Computed values

Task: estimate the r²SCAN result for Sc48AgZn7Ga8C16 [Fm-3m].
Answer: calculated VBM–CBM gap 0.0 eV

Q: What does r2SCAN+rVV10 give for RuTeS [P2$_1$3]?
A: The density is 7.88 g/cm³, the signed distance to the hull of all other phases (positive above) is 64 meV/atom and the cohesive energy per atom is 4.60 eV atom⁻¹.

Q: What does r²SCAN give for NiSnSb$_2$ [Immm]?
A: The bulk modulus B$_0$ is 79 GPa.

Q: What does r²SCAN give for Nb$_3$Pd$_4$C$_3$ [P2$_1$/m]?
A: The density is 9.29 g/cm³, the signed distance to the hull of all other phases (positive above) is 227 meV/atom, the cohesive energy per atom is 6.08 eV atom⁻¹ and the electronic DOS g(E$_F$) is 0.50 per eV per atom.

Q: What does r²SCAN give for SrYAlTiO$_6$ [P2$_1$]?
A: The bulk modulus B$_0$ is 192 GPa.

Q: What does r²SCAN give for Li$_2$Ti$_2$VN$_5$ [C2]?
A: The density is 4.14 g/cm³, the signed distance to the hull of all other phases (positive above) is 36 meV/atom and the cohesive energy per atom is 5.45 eV atom⁻¹.

Task: estimate the GGA-PBEsol result for Co$_7$Al [Im$\bar{3}$m] (compare: mixture).
Answer: PBEsol equilibrium volume 10.78 Å³/atom, formation energy calculated with the PBEsol functional -0.037 eV atom⁻¹ and highest PBEsol on-site magnetic moment 1.76 μB

Task: estimate the r²SCAN result for ZrVP [P-62m].
Answer: mean atomic volume 16 Å³/atom
Experiment gives ZrVP (Pnma) a volume of 15.39 Å³/atom (diffraction).

Task: estimate the r2SCAN+rVV10 result for Sc$_2$Zr$_4$O$_8$Se$_2$S [P3m1].
Answer: mean atomic volume 14 Å³/atom

Task: estimate the r²SCAN result for Zr$_3$BN$_5$ [C2/m].
Answer: net magnetic moment μ 0.0 Bohr magnetons per atom

Task: estimate the r²SCAN result for Mg$_2$PtSi [P6$_3$/mmc].
Answer: density 6.70 g/cm³, signed distance to the hull of all other phases (positive above) -12 meV/atom, cohesive energy per atom 4.11 eV atom⁻¹ and electronic DOS g(E$_F$) 0.20 per eV per atom

Q: What does r²SCAN give for Sc$_4$MgSi$_2$ [Ibam] (remark: the magnetic order is undecided)?
A: The net magnetic moment μ is 0.0 Bohr magnetons per atom.